Calculated properties

Ir₅CuAl₄ (No. 123) by DFT (PBEsol) → electron-phonon resistivity at 300 K 7.3 micro-ohm cm
tetragonal ZrO₂, under uniaxial strain of -2% in the [001] direction by DFT-LDA → E_strained − E_unstrained 5.315 meV atom⁻¹, uniaxial stress (+ tensile, − compressive) -7.430 GPa
Ga₃AlP₂Sb₂ (No. 156) by PET-OMat-S (machine-learned potential) → mean atomic volume 25.4 Å3/atom
Y3Sc2Ga2N7 (I4/mmm) by r2SCAN+D3(BJ) → mean atomic volume 12.4 Å3/atom
CaZrBi₂ (No. 166), under uniaxial strain of +1.2% in the [11̄00] direction by DFT (PBEsol) → softest optical mode frequency at q = 0 (negative if unstable) 86.37 cm^-1
CaLaNiCu (No. 38) by r2SCAN meta-GGA → formation energy per atom -0.16 eV atom⁻¹
Zn₅Se₂Te₃ (No. 160) by HSE06 hybrid DFT → theoretical minimum direct band gap 1.547 eV
Ti₃Al₃Si₂C₄ (No. 164) by DFT (PBEsol) → mean atomic volume 11.8 Å3/atom
CsAcTeSe (No. 160), under uniaxial strain of -0.5% in the [112̄0] direction by DFT (PBEsol) → theoretical band gap 1.87 eV
HfTi₃Ga₄Sb₄ (No. 107) by OFR2 → mean atomic volume 19.3 Å3/atom
AuNiO₂ (No. 166) by PBEsol+SOC → net spin moment 0.22 μ_B/atom
SnPbSe₄O₁₂ (No. 2) by DFT (PBEsol) → formation energy per atom -0.97 eV atom⁻¹
galena (PbS) (Fm-3m) by DFT-LDA (remark: doubtful: it includes the strain energy of another functional's geometry) → formation energy per atom -0.58 eV atom⁻¹; vs measured: formation enthalpy -100.4 kJ/mol (298 K)
TiAu₃In₂ (No. 123) by DFT (PBEsol) → intraband plasma frequency ωp (E ∥ c) 4.459 eV, mean ρ0 × λ over crystal directions 13.02 10⁻¹⁶ Ω m², bulk resistivity × MFP, basal plane 12.00 10⁻¹⁶ Ω m², ρλ along the c-axis 15.68 10⁻¹⁶ Ω m², νH 0.440, polycrystalline P-wave velocity 3.181 km s⁻¹
Ta3Cr2 (R-3m) by DFT-LDA → theoretical band gap 0.00 eV
YMnFeSi₂ (No. 119) by r2SCAN meta-GGA → net spin moment 0.82 μ_B/atom
Ti4AuAsN2 (P-6m2) by r2SCAN meta-GGA → mean atomic volume 13.1 Å3/atom
Mg₅S₃SeTe (No. 44) by PET-OMAD-S (machine-learned potential) → mean atomic volume 25.2 Å3/atom
LaTa₂Ir₂ (No. 69) by DFT-LDA → average DOS within approximately ±0.4 eV of the Fermi level 0.622 states/eV per atom
MgHg₃SeSTe₂ (No. 6) by r2SCAN meta-GGA (remark: without LO-TO splitting) → ω_max(Γ) 303 cm^-1
chalcopyrite CuInSe2 (I-42d) by r2SCAN meta-GGA → Voigt–Reuss–Hill shear modulus 23.14 GPa, VRH Young's modulus 61.66 GPa, elastic modulus C11 78.86 GPa, elastic modulus C12 51.70 GPa, elastic modulus C13 52.47 GPa, elastic modulus C33 80.80 GPa; vs measured: shear modulus 21.81 GPa (polycrystal, 295 K, from pulse-echo speeds of sound), Young's modulus 68.8 GPa (chalcopyrite, ultrasound)
Li₂SOH₂ (No. 31) by HSE06 hybrid DFT → formation energy per atom -1.19 eV atom⁻¹
Cd₃SnTe₄ (No. 121) by DFT (PBEsol) (remark: doubtful: the cell is unstable against strain in DFT) → elastic modulus C11 43.19 GPa, elastic modulus C12 34.07 GPa, elastic modulus C13 33.53 GPa, elastic modulus C33 43.91 GPa, elastic modulus C44 -7.78 GPa
Mg2NbPb (C2/m) by DFT (PBEsol) → average DOS within approximately ±0.4 eV of the Fermi level 0.705 states/eV per atom, Γ-point frequency of the computational cell's topmost phonon branch 293.1 cm^-1